MACE-MPA-0 (machine-learned potential) predicts that HfSnGe2O8 (space group C2/m) has a lowest optical phonon at the zone centre (negative if imaginary) of 95.74 cm⁻¹.
PET-OMat-S (machine-learned potential) predicts that NbAg4 (space group I4/m) has a lowest optical phonon at the zone centre (negative if imaginary) of 102.6 cm⁻¹.
GGA-PBEsol predicts that 4H-zinc monosulfide (space group P63mc) (-1% [0001] uniaxial strain) has a lowest optical phonon at the zone centre (negative if imaginary) of 55.83 cm⁻¹, a mean electronic relative permittivity of 6.027, a long-wavelength refractive index (mean over directions) of 2.455 and a birefringence (extraordinary less ordinary index) of 0.000. Experiment gives unstrained ZnS (F-43m) a refractive index of 2.37 (at 589 nm). Experiment gives unstrained ZnS (wurtzite, P63mc) a size of the birefringence of 0.02. Experiment gives unstrained ZnS (zincblende, F-43m) an electronic permittivity of 5.35.
PET-OMat-S (machine-learned potential) gives an atomically thin sheet of WMoS3Se (+2% in-plane uniaxial strain perpendicular to the shortest lattice vector) a lowest optical phonon at the zone centre (negative if imaginary) of 119.9 cm⁻¹.
GGA-PBEsol gives VRh8 (space group I4/mmm) a lowest optical phonon at the zone centre (negative if imaginary) of 143.0 cm⁻¹.
PET-MAD-S 1.6 (machine-learned potential) predicts that Hf2RuPdAs2 (space group I-42d) has a lowest optical phonon at the zone centre (negative if imaginary) of 89.73 cm⁻¹.
r²SCAN predicts that TlVN2 (space group Fd-3m) has a lowest optical phonon at the zone centre (negative if imaginary) of -150.9 cm⁻¹.
MACE-MPA-0 (machine-learned potential) predicts that BeHg2Se2Te (space group P3m1) has a lowest optical phonon at the zone centre (negative if imaginary) of 18.78 cm⁻¹.
rev-vdW-DF2 predicts that Sr2TeI2 (space group P-3m1) has a lowest optical phonon at the zone centre (negative if imaginary) of 44.96 cm⁻¹, an onset of strong absorption (10 per μm) of 3.243 eV, a reflectance at 589 nm of 16.73 %, a refractive index at 589 nm of 2.384, an extinction coefficient at 589 nm of 0.000 and a refractive index at 193 nm of 1.754.
SevenNet-0 (machine-learned potential) gives Cr3Fe7Ni2Pd2 (space group P4mm) a lowest optical phonon at the zone centre (negative if imaginary) of 41.07 cm⁻¹.
SevenNet-l3i5 (machine-learned potential) gives Ni4Rh (space group I4/m) a lowest optical phonon at the zone centre (negative if imaginary) of 165.4 cm⁻¹.
MACE-MPA-0+D3(BJ) (machine-learned potential) predicts that MgZrS2 (space group P63/mmc) has a lowest optical phonon at the zone centre (negative if imaginary) of 75.49 cm⁻¹.
GGA-PBEsol gives TiPt6Sn (space group P4/mmm) a lowest optical phonon at the zone centre (negative if imaginary) of 65.15 cm⁻¹.
PET-OMAD-S (machine-learned potential) gives V5Ir (space group Cmmm) a lowest optical phonon at the zone centre (negative if imaginary) of 142.5 cm⁻¹.
PET-OMAD-S+D3(BJ) (machine-learned potential) gives GaAl5P4As2 (space group Cm) a lowest optical phonon at the zone centre (negative if imaginary) of 62.70 cm⁻¹.
PET-OMat-S (machine-learned potential) gives Be2SnGePAs3 (space group P1) a lowest optical phonon at the zone centre (negative if imaginary) of 91.50 cm⁻¹.